Simulation summary

HSE12s run on RbLiCd3O4 (Cm) finished: calculated E_gap = 2.3 eV
DFT-HSE06 run on LaYCu₄ (F4̄3m, #216), fixed LaYRu₄ cell finished: calculated E_gap = 0.0 eV
DFT-r2SCAN run on HGaO2 (R3m) finished: calculated E_gap = 4.4 eV; vs measured: HGaO2 (Pnma): band gap 5.27 eV (film)
DFT-HSE06 run on NaO (P-6m2) finished: calculated E_gap = 3.5 eV
M06-SX run on InAl₄N₂As₃ (I4̄m2, #119), fixed GaAl₄N₂As₃ cell finished: calculated E_gap = 0.0 eV
SCAN run on Ti₄HfC₄ (I4/m, #87) finished: calculated E_gap = 0.0 eV
HLE17 run on Sr₅BaO₆ (C2/m, #12) finished: calculated E_gap = 4.1 eV
DFT-PBEsol run on TiCu₃ (Fm3̄m, #225), fixed VCu₃ cell finished: calculated E_gap = 0.0 eV